| crystal | symmetry | system | theory | remark | result | experiment |
|---|---|---|---|---|---|---|
| GaAl3N4 | #6 | - | Boltzmann equation in r2SCAN | - | wave-like tunneling fraction of the lattice thermal conductivity at 300 K from the Boltzmann transport equation with r2SCAN 0.06 %; κ_ph anisotropy ratio (max/min, 300 K, r2SCAN-BTE) 1.42; r2SCAN BTE phonon thermal conductivity κ_ph in the direction of poorest heat conduction at 300 K 123.00 W/m-K; mode-averaged phonon linewidth normalized by frequency at 300 K with the r2SCAN meta-GGA 0.2 %; lattice thermal conductivity (κ_xx + κ_yy + κ_zz)/3 at 300 K (r2SCAN, BTE) 142.87 W/m-K | - |
| BiCuPtS3 | P212121 | temperature: 300, mass of: S, mass: 156.0 | Boltzmann equation in r2SCAN+rVV10, with S's mass set to 156 | - | wave-like tunneling fraction of the lattice thermal conductivity at 300 K from the Boltzmann transport equation in r2SCAN with the mass of one element altered 5.48 %; relative weight of four-phonon processes in the scattering of heat-conducting phonons at 300 K after changing the mass of one atomic species (r2SCAN Boltzmann transport) 7.4 %; κ-weighted median phonon MFP at 300 K with mass substitution on one element (Boltzmann transport, r2SCAN meta-GGA) 44.9 nm; lattice thermal conductivity along the a axis at 300 K from the Boltzmann transport equation in r2SCAN with the atomic mass of one element changed 2.18 W/m-K; b-axis lattice thermal conductivity at 300 K (BTE, r2SCAN) with the atomic mass of one element changed 2.71 W/m-K; c-axis lattice thermal conductivity at 300 K from the Boltzmann transport equation in r2SCAN with the atomic mass of one element altered 1.74 W/m-K | - |
| Zr3NbC4 | Cmmm | - | r2SCAN | - | ratio of the two largest principal plasma energies (smaller/larger) 0.97; integrated solar absorptance A_sol of an optically flat surface 54 %; luminous transmittance in daylight (10 nm film) 32 %; LSPR quality factor −ε′/ε″ (λ = 633 nm) 0.00; power reflection coefficient at 633 nm 40 %; 633 nm reflectivity contrast between light polarizations 1 points | - |
| zircon-type gadolinium orthovanadate | - | - | HSE06 | without scattering by spins | 300 K lattice thermal conductivity (LTC) along a from the Peierls–Boltzmann equation using HSE06 7.07 W/m-K; κ_L along b at 300 K (BTE, HSE06) 7.07 W/m-K; lattice thermal cond. κ_latt ∥ c (T = 300 K, HSE06, Boltzmann eq.) 8.92 W/m-K; directionally averaged lattice thermal conductivity κ_L of the isotopically pure crystal at 300 K from the HSE06 phonon BTE 7.72 W/m-K; lattice thermal conductivity along the most conductive direction at 300 K from the Boltzmann transport equation with HSE06 8.92 W/m-K | thermal conductivity = 8.5 W/(m K) (in the basal plane, 295 K, quasi-one-dimensional flash method), thermal conductivity = 12.3 W/(m K) (zircon, single crystal, along c, 300 K, undoped) |
| B1 zinc(II) sulfide | - | - | r2SCAN with the gap of HSE06, with independent particles | - | extinction coefficient κ of the film at a wavelength of 633 nm 0.00; real part of the film's complex refractive index at 633 nm 2.97 | - |
| NaAlSnS4 | I-4 | - | r2SCAN | - | frequency of the most intense Raman mode above 50 cm⁻¹ 267 cm⁻¹; Raman scattering efficiency of the strongest peak above 50 cm⁻¹ 715.1 10⁻⁹ per cm and steradian; Raman efficiency summed over all non-longitudinal modes above 50 cm⁻¹ 2362.8 10⁻⁹ per cm and steradian; fraction of the total integrated Raman intensity in the strongest peak 30 %; maximum zone-center phonon frequency without the nonanalytic correction 457 cm⁻¹ | - |
| Cs2TlMoF6 | #225 | - | HSE06 with independent particles | - | Abbe value based on the HSE06 electronic structure 42.4; electronic contribution to the relative permittivity from HSE06 bands at the independent-particle level 2.63; α at 193 nm based on the HSE06 electronic structure 28.506 per μm | - |
| stannite CZGSe | - | - | Boltzmann equation in r2SCAN | without scattering by electrons | κ_ph anisotropy ratio (max/min, 300 K, r2SCAN-BTE) 1.15; r2SCAN BTE phonon thermal conductivity κ_ph in the direction of poorest heat conduction at 300 K 6.33 W/m-K; lattice thermal conductivity (κ_xx + κ_yy + κ_zz)/3 at 300 K (r2SCAN, BTE) 6.96 W/m-K | Cu2ZnGeSe4 (phase not stated): thermal conductivity = 3.21 W/(m K) (300 K) |
| In2MoO6 | #150 | - | DD-r2SCANH with spin-orbit coupling | - | smallest vertical gap relative to the band gap E_g, both from DD-r2SCANH 0.00 eV | - |
| Sc6GeSe5 | #12 | - | r2SCAN, from the optical spectrum | - | Drude plasma energy ħω_p 4.10 eV | - |
| Cu2FeSnSe4 | I-42m | - | r2SCAN | - | shear modulus G 24 GPa; Young's modulus E 65 GPa | - |
| Sr2Mn2O5 | Pbam | - | HSE06 | - | calculated minimum direct energy gap 3.15 eV; calculated E_g (with SOC) 3.14 eV | - |